Computed values

[HSE06+D3] KCu4AsS4 [P2_1]: calculated band gap Eg = 2.29 eV
[MS2] kesterite Cu2ZnSnS4: cell volume per atom = 19.9 Å3/atom; vs expt.: volume 20.02 Å³/atom (293 K, diffraction)
[an optimally tuned hybrid with spin-orbit coupling] monoclinic HfO2 [P21/c], on the r2SCAN structure: calculated minimum direct band gap = 6.46 eV; vs expt.: smallest direct gap 5.61 eV (monoclinic, powder, 300 K, diffuse reflectance)
[BLYP] Ba3NiTa2O9 [P-3m1]: Ni spin moment = 1.60 μ_B
[PBE+D3] YBCO (Ba2YCu3O7): Cu spin moment = 0.00 μ_B
[BLYP] KB3O5 [P2_1/c]: lattice parameter a = 9.674 Å, cell length b = 6.765 Å, length of lattice vector c = 21.506 Å, angle β between lattice vectors a and c = 93.92 °
[r2SCAN0] ScAlO3 perovskite [Pnma]: C33 = 440 GPa, C44 = 136 GPa, C66 = 181 GPa
[LAK] AsI3 [R-3]: formation energy per atom = -0.18 eV atom⁻¹; vs expt.: formation enthalpy -58.2 kJ/mol (D0_5, trigonal, 298 K)
[SCAN] cubic Sc2O3: bulk modulus B = 185 GPa; vs expt.: bulk modulus 189 GPa (powder, equation of state)
[B3LYP] OsAl2 [I4/mmm]: formation energy per atom = -0.79 eV atom⁻¹
[DFT-PBEsol] rock-salt RbF: formation energy per atom = -2.66 eV atom⁻¹; vs expt.: formation enthalpy -558 kJ/mol (298 K, thermochemical tables)
[r2SCAN+D3] YB6 [Pm-3m]: compressional wave velocity vp = 8.92 km/s, shear sound velocity = 4.83 km/s, Debye temperature = 687 K; vs expt.: Debye temperature 922 K
[rev-vdW-DF2] ZrCl4 [P2/c]: cell volume per atom = 27.5 Å3/atom; vs expt.: volume 27.82 Å³/atom (diffraction)
[RPBE] Ni3S4 [Fd-3m]: Ni spin moment = 0.00 μ_B
[HISS] γ-Ge3N4, at the r²SCAN equilibrium geometry: calculated band gap Eg = 4.04 eV
[r2SCANh] Mo2N [I41/amd]: Mo spin moment = 0.00 μ_B
[r2SCAN+D3] NaCl-type LiH: modulus of elasticity in shear (isotropic) = 48.8 GPa, aggregate Young's modulus = 103 GPa, ν_iso = 0.0547, C11 = 94.1 GPa, C12 = 10.8 GPa, C13 = 10.8 GPa; vs expt.: shear modulus 36 GPa (isotropic average of measured elastic constants), Young's modulus 79.3 GPa (polycrystal, 298 K, 7Li isotope, Voigt average of single-crystal constants, ultrasound), Poisson's ratio 0.106 (isotropic average of measured elastic constants), C11 66.33 GPa (single crystal, 298 K, natural Li isotopes, adiabatic), C12 14.93 GPa (single crystal, 298 K, 7Li isotope, adiabatic)
[revPBE+D3] zircon-type CeVO4: net magnetic moment μ = 0.17 μB per atom
[r2SCANh] orthorhombic Ca2Ge, at the r²SCAN equilibrium geometry: calculated minimum direct band gap = 0.96 eV
[HSE06+D3] o-Ni4B3: formation energy per atom = -0.30 eV atom⁻¹; vs expt.: formation enthalpy -179.1 kJ/mol (orthorhombic, 298 K)
[LAK] Pb5S2I6 [C2/m], structure relaxed with r2SCAN+rVV10: calculated band gap Eg = 2.34 eV; vs expt.: optical gap 2.0 eV (single crystal, 298 K, approximate value, reflectance)
[DFT-PBE] YAG (Y3Al5O12): calculated band gap Eg = 4.58 eV; vs expt.: optical gap 6.2 eV (garnet, approximate, ultraviolet absorption)
[rVV10] fcc Ni: cell volume per atom = 11.1 Å3/atom; vs expt.: volume 10.94 Å³/atom (diffraction)
[PBE+D3] monoclinic CuF2 [P21/c]: formation energy per atom = -1.45 eV atom⁻¹; vs expt.: formation enthalpy -1.862 eV/atom (monoclinic, 298 K)
[HSE06+D3] rock-salt AgF [Fm-3m] (remark: without LO-TO splitting): highest Γ-point phonon frequency = 184 cm^-1; vs expt.: zone-centre TO phonon 176 cm⁻¹ (low temperature)
[DFT-r2SCAN] Cs2CdSn3Se8 [P212121]: cell volume per atom = 35.5 Å3/atom; vs expt.: volume 33.44 Å³/atom (293 K, diffraction)
[rVV10] almandine (Fe3Al2Si3O12): formation energy per atom = -2.37 eV atom⁻¹; vs expt.: formation enthalpy -2.7287 eV/atom (almandine, 298 K, assessed for consistency with phase equilibria)
[BEEF-vdW] chalcopyrite CuGaS2 (remark: without LO-TO splitting): highest Γ-point phonon frequency = 333 cm^-1; vs expt.: highest zone-centre phonon 372 cm⁻¹ (chalcopyrite, Raman spectroscopy)
[revPBE+D3] Tl2Hg3Se4 [C2/c]: calculated minimum direct band gap = 0.90 eV; vs expt.: optical gap 1.57 eV (at an unstated temperature)
[r2SCAN+D4] rutile ZnF2: C33 = 208 GPa, C44 = 38.3 GPa, C66 = 87.8 GPa; vs expt.: C33 192.2 GPa, C44 39.5 GPa, C66 80.7 GPa
[r2SCAN+D4] spinel CdCr2S4: cell volume per atom = 19.2 Å3/atom; vs expt.: volume 19.05 Å³/atom (diffraction)
[an optimally tuned hybrid] Sm4GaSbS9 [Aea2], at the r²SCAN equilibrium geometry (remark: 4f levels left out): calculated minimum direct band gap = 3.47 eV; vs expt.: band gap 2.23 eV (orthorhombic)